- ZnSiN₂ [R3m]: DFT (PBE) mean atomic volume 10.8 Å3/atom
- PbCdSnH₂ [P3m1]: r2SCAN meta-GGA mean atomic volume 20.3 Å3/atom
- cubic spinel CdIn₂O₄, +0.8% biaxial strain in the (001) plane: DFT (PBE) mean atomic volume 14.6 Å3/atom [lab value: unstrained CdIn2O4 (Fd-3m): volume = 13.75 Å³/atom (diffraction)]
- HfZrO₄ [Pmma]: PBE+U mean atomic volume 21.3 Å3/atom
- MnFe₂Co₃ [Pmmm]: DFT (PBEsol) (remark: doubtful) mean atomic volume 10.4 Å3/atom
- NaLiClBr [R3m], at 0.5 GPa: DFT (PBE) mean atomic volume 21.6 Å3/atom
- A15 Nb₃Ga: DFT (PBE) mean atomic volume 17.3 Å3/atom [lab value: volume = 17.21 Å³/atom (diffraction)]
- MoWCrN₃ [P3m1]: r2SCAN meta-GGA (remark: doubtful: the cells may be in different spin or electronic states, so their differences needn't come from the stated change) mean atomic volume 9.6 Å3/atom